First-principles data

[HSE06] wurtzite-stannite copper cadmium germanium sulfide in No. 31: calculated widest gap near the Fermi level = 1.681 eV, calculated gap between filled and empty levels = 1.681 eV; vs lab value: band gap 2.05 eV (orthorhombic wurtzite-like, quoted from earlier experiment)
[WC] Nb7C3N4 in No. 187, P-for-N substitution (site 2 of 2), 25% P doping: density of states within about 0.4 eV of the Fermi level = 0.504 states/eV per atom
[r²SCAN] bismuth arsenide (Bi4As3) in No. 166, Pb-for-Bi substitution (3-fold site), substitution level 1/16: lattice constant a = 4.167 Å, lattice constant c = 39.22 Å, mean distance from the doped site to its 3 nearest neighbours = 2.903 Å, change in volume per atom = 0.421 %
[r²SCAN] La3RhAl3Sn2 in P31m: lattice constant a = 7.530 Å, lattice constant c = 4.541 Å
[PBEsol] (1 1 0)-oriented intermetallic IrNi3 surface in No. 123, film thickness 7.3 Å: density of states within about 0.2 eV of the Fermi level = 1.790 states/eV per atom, spin polarisation near the Fermi level = -31.52 %, largest spin moment on one atom = 0.663 μB
[HSE06] ordered Sc0.5In0.5N in No. 26: volume = 15 Å³ per atom
[rVV10] diarsenic pentasulfide in No. 15, P-for-As substitution, substitution level 1/8: calculated widest gap near the Fermi level = 1.034 eV, calculated gap between filled and empty levels = 1.034 eV; vs lab value: undoped As2S5 (amorphous): optical gap 2.2 eV (optical absorption edge)
[r²SCAN] indium gallium zinc oxide in No. 160, Be-for-In substitution, substitution level 1/4 (remark: doubtful): net spin moment of the cell = 0.767 μB, largest spin moment on one atom = 0.185 μB
[r2SCAN+rVV10] sodium manganese orthosilicate in No. 7: calculated widest gap near the Fermi level = 1.923 eV, calculated gap between filled and empty levels = 1.923 eV
[HISS] LISe in No. 141: volume = 22 Å³ per atom
[SevenNet-l3i5 (machine-learned potential)] manganese aluminum in No. 123, Hg-for-Al substitution, substitution level 1/16: substitution energy = 1.6 eV
[r²SCAN] barium gold silicide (Ba2AuSi) in No. 160, neutral Au vacancy, 28-atom simulation cell: mean outward shift of the defect site's first shell of neighbours = 0.147 Å, largest shift of a host atom = 0.156 Å